DFT results

* Sc2Mn2CoNi3 (Fmmm): HSE06 theoretical energy gap 0.00 eV
* ordered Ga0.5Al0.5As (Pmc2_1, no. 26): PET-MAD-S 1.6+D3(BJ) (machine-learned potential) lattice thermal conductivity (κ_xx + κ_yy + κ_zz)/3 at 300 K 38.68 W/(m K), average κ_L at 300 K (isotopically pure) 39.34 W/(m K); vs experimental value: Ga0.5Al0.5As (alloy, F-43m): thermal conductivity 11 W/(m K) (alloy)
* Na2YScSe4 (P2/m, no. 10): LDA formation energy per atom -1.68 eV per atom
* lanthanum oxide bromide (LaOBr) (P4/nmm, no. 129): M06-2X theoretical energy gap 8.02 eV; vs experimental value: band gap 5.35 eV (powder, diffuse reflectance)
* Hf2MnVPt4 (Cmmm, no. 65): HSE06 theoretical energy gap 0.00 eV
* ordered InSb0.25P0.75 (P-43m, no. 215): HSE06 theoretical energy gap 0.68 eV
* Li3Cu (Pmm2, no. 25): HSE06 N(E) within ~0.2 eV of E_F 0.309 states/eV per atom, average band velocity magnitude at E_F 8.368 10⁵ m/s, polycrystalline shear modulus in the Voigt-Reuss-Hill approximation 7.99 GPa, aggregate Young's modulus Y (VRH) 21.71 GPa, ν_H 0.358, polycrystalline longitudinal sound velocity 4.008 km/s
* ordered Cs0.5K0.5MgAs (P4mm, no. 99): PBEsol effective mass of electrons 0.14 m₀